Computed values

Q: What does HSE06 give for Al4NPAs2 [Pm]?
A: The computed electronic band gap is 0.42 eV.

Task: estimate the r²SCAN+SOC result for TaP (tantalum phosphide) [I4_1md] ((001) plane strained biaxially by +0.8%).
Answer: computed electronic band gap 0.00 eV
When unstrained TaP (I41md) is measured, the band gap is 0 eV (metallic, no gap).

Q: What does PBEsol give for CaNi3ZnAl intermetallic [P2/m] (-0.5% uniaxial strain parallel to [100])?
A: The computed electronic band gap is 0.00 eV.

Q: What does rev-vdW-DF2 give for HfNbMo3 intermetallic [R3m]?
A: The computed electronic band gap is 0.00 eV.

Q: What does HSE06 give for CdO (cadmium oxide) [Cmc2_1]?
A: The computed electronic band gap is 1.11 eV.
When CdO (Fm-3m) is measured, the optical gap is 2.3 eV (direct).

Task: estimate the GW (G₀W₀@r²SCAN) result for BiPTe2IBr [Pm].
Answer: computed electronic band gap 0.93 eV

Task: estimate the PBEsol result for Nb2FePtSn2 intermetallic [I-42d] (biaxially strained by +3% in the (100) plane, cell otherwise fixed).
Answer: computed electronic band gap 0.51 eV

Q: What does LDA give for Au7Ga intermetallic [Fm-3m]?
A: The computed electronic band gap is 0.00 eV.

Task: estimate the r2SCAN result for Li3TaSe4 [P-43m] (on the lattice of Li3TaS4).
Answer: computed electronic band gap 2.86 eV

Task: estimate the HSE06 result for Ba2LaRuO6 [P-1] (remark: not the ground state).
Answer: computed electronic band gap 2.21 eV

Q: What does HSE06 give for Hf4CoSi (hafnium cobalt silicide) [I422] (using the Ta4CoSi cell parameters)?
A: The computed electronic band gap is 0.00 eV.

Task: estimate the WC result for Nb5Ru [P4/mmm] (+0.8% uniaxial strain along [100]).
Answer: computed electronic band gap 0.00 eV

Task: estimate the HSE06 result for ordered Sc0.5Al0.5N [P4/mmm] (P = 6 GPa).
Answer: computed electronic band gap 1.76 eV

Task: estimate the LDA result for MgTiIrAl intermetallic [F-43m] ((001) plane strained biaxially by +0.8%).
Answer: computed electronic band gap 0.86 eV

Task: estimate the r²SCAN+D3(BJ) result for ZnSnF6 (zinc tin fluoride) [R-3] (biaxially strained by +3% in the (0001) plane, cell otherwise fixed).
Answer: computed electronic band gap 4.64 eV

Task: estimate the HSE06 result for ReMo2Se2Te4 [P-6m2].
Answer: computed electronic band gap 0.00 eV

Task: estimate the PBEsol result for Ge6SSe4Te [P3m1].
Answer: computed electronic band gap 0.25 eV

Task: estimate the HSE06 result for ordered Mg0.2Cd0.8Te [I-4m2].
Answer: computed electronic band gap 1.81 eV

Task: estimate the HSE06 result for Cd4MgS4Se [R3m] (+0.8% biaxial strain in the (11-20) plane).
Answer: computed electronic band gap 1.77 eV

Q: What does HSE06 give for Cu3ZnAl2 intermetallic [P4/mmm]?
A: The computed electronic band gap is 0.00 eV.

Q: What does SCAN0 give for KAgTiF6 (potassium silver titanium fluoride) [P312]?
A: The computed electronic band gap is 5.58 eV.

Task: estimate the HSE06 result for Sc2Se3 [P21/m].
Answer: computed electronic band gap 1.67 eV
Experimentally, Sc2Se3 (Fddd) has a band gap of 2.13 eV.

Q: What does optB88-vdW give for CdSnSeTe [P3m1]?
A: The computed electronic band gap is 0.00 eV.

Q: What does r²SCAN0+SOC give for NaLaLiInCl6 [R3] (remark: doubtful: the step to a band edge, which was taken from another method's bands, may not hold here)?
A: The computed electronic band gap is 5.38 eV.

Q: What does PBEsol give for BaCuAuF6 (barium copper gold fluoride) [C2]?
A: The computed electronic band gap is 0.22 eV.

Task: estimate the PBEsol result for LiHgSBr [P3m1].
Answer: computed electronic band gap 0.43 eV

Q: What does LDA (VWN) give for CaTi2Pt2 intermetallic [I4/mmm]?
A: The computed electronic band gap is 0.00 eV.

Q: What does HSE12s give for ordered BeS0.5Se0.5 [P-4m2] (P = 2 GPa)?
A: The computed electronic band gap is 3.34 eV.

Task: estimate the HSE06+D3(BJ) result for InSbTe3 [R3m] (shear strain of +1.5% between the [1-100] and [0001] directions).
Answer: computed electronic band gap 0.27 eV

Q: What does DD-r²SCANH give for ScAs3Te6 [R3m]?
A: The computed electronic band gap is 0.71 eV.

Task: estimate the r2SCAN result for Al2B4N3P3 [C222] (+1.5% uniaxial strain along [100]).
Answer: computed electronic band gap 0.58 eV

Task: estimate the PBEsol+SOC result for CaAgZnSi2 [I-4m2] (-1.5% biaxial strain in the (001) plane).
Answer: computed electronic band gap 0.00 eV